* ordered ZrS₁.₅Te₀.₅ (space group Pmn2₁): LDA (remark: doubtful) density of states within about 0.4 eV of the Fermi energy 0.393 states/eV per atom
* cobalt monosilicide (space group Pmmn): RPBE (remark: doubtful: it includes the strain energy of another functional's geometry) formation enthalpy -0.33 eV/atom [measured: CoSi (P213): formation enthalpy -94.59 kJ/mol (298 K, Knudsen effusion mass spectrometry)]
* Y2ScInN4 (space group R3m), -4.5% biaxial strain in the (0001) plane, other dimensions held: PBEsol electron band mass 0.32 mₑ
* WSTe, nanosheet, ε_biax = -0.5% in plane: PBE lowest optical phonon frequency at Γ (imaginary shown as negative) 149.3 cm-1
* ordered InP₀.₂As₀.₈ (space group I4̄), biaxial ε∥ = +1%, (001) plane: PBEsol a 9.652 angstrom, length of lattice vector c 5.975 angstrom, density 5.398 g/cm^3, avg. NN distance rNN 2.601 angstrom, shortest bond length from As to its first coordination sphere 2.638 angstrom, longest center-to-vertex distance in the As coordination polyhedron 2.643 angstrom
* BiSbO4 (space group P-4m2), at 10 GPa: optB88-vdW cell volume per atom 12.7 Å³/atom [measured: BiSbO4 (C2/c) at ambient pressure: volume 12.86 Å³/atom (293 K, diffraction)]
* YInTe₂Cl₂, nanosheet, ε_biax = +4.8% in plane: revPBE (remark: doubtful) ionization potential (IP) 5.92 eV
* PbZnSSe (space group R3m): PBEsol cell volume per atom 21.9 Å³/atom
* Cu₃Co (space group Imm2): LDA density of states within about 0.2 eV of the Fermi energy 0.736 states/eV per atom, mean Fermi velocity ⟨vF⟩ 3.158 10⁵ m/s, near-EF spin polarization -42.32 %, maximum spin magnetic moment on a single atom 1.215 Bohr magnetons
* Bi2Te3 (space group R-3m), +0.8% biaxial strain in the (0001) plane: PET-OMAD-S+D3(BJ) (machine-learned potential) cell volume per atom 31.7 Å³/atom [measured: unstrained Bi2Te3 (R-3m): volume 33.95 Å³/atom (diffraction)]
* PdAuAg₆ (space group P4/mmm): SevenNet-0 (machine-learned potential) incompressibility 101 GPa
* TaRhSe₄, nanosheet: PBE vacuum work function 4.94 eV
* HfZrCN (space group R3m): PBE density of states within about 0.2 eV of the Fermi energy 0.235 states/eV per atom, mean Fermi velocity ⟨vF⟩ 8.697 10⁵ m/s
* cubic lanthanum gallium oxide: GW (G0W0@PBE) computed minimum vertical band gap 4.767 eV [measured: LaGaO3 (Pnma): band gap 4.4 eV]
* HfSnO₄ (space group P4̄2₁m): r2SCANh computed minimum vertical band gap 4.215 eV
* AgLiClBr (space group P3m1): PBEsol formation enthalpy -1.05 eV/atom
* diiron trioxide (space group R3̄c): PBE+U net spin moment 2.00 Bohr magnetons per atom [measured: Fe2O3 (γ, defect spinel, Fd-3m): saturation moment per atom 0.472 μB (4.2 K)]
* ordered Na₃.₅Li₀.₅B₂O₅ (space group P1), biaxial ε∥ = -2%, (001) plane: SevenNet-l3i5 (machine-learned potential) total energy per atom referenced to zero strain 1.813 meV per atom, average in-plane stress (tensile positive) -1.280 GPa
* ordered InP₀.₅As₀.₅ (space group P4̄m2), biaxial ε∥ = +1%, (110) plane: PET-OMAD-S (machine-learned potential) (remark: without LO-TO splitting) highest phonon wavenumber at q = 0 (without LO–TO splitting) 293 cm-1
* NiAs-type molybdenum mononitride, -0.75% axial strain in the [11̄00] direction: PBE cell volume per atom 10.0 Å³/atom [measured: unstrained MoN (P63mc): volume 10.01 Å³/atom (diffraction)]
* HfZrTi2O8 (space group C222), +3.6% uniaxial strain along [001]: PBEsol a 5.398 angstrom, unit-cell parameter b 9.966 angstrom, length of lattice vector c 5.693 angstrom, density 5.351 g/cm^3, avg. NN distance rNN 1.981 angstrom, shortest bond length from Zr to its first coordination sphere 2.037 angstrom
* ordered W₀.₂₅Mo₀.₇₅O₃ (space group Pm), (001) biaxial strain, ε∥ = +1.5%, ε⊥ = 0: rev-vdW-DF2 computed band-gap energy 1.55 eV
* ordered GeS₀.₅Se₀.₅, nanosheet: PW91 direction-averaged hole mass mh (harmonic mean) 0.352 mₑ
* K₂CdSe₂O₆ (space group R3̄m), (0001) biaxial strain, ε∥ = +1%, ε⊥ = 0: PBE avg. NN distance rNN 2.001 angstrom, shortest bond length from O to its first coordination sphere 1.732 angstrom, longest center-to-vertex distance in the O coordination polyhedron 1.732 angstrom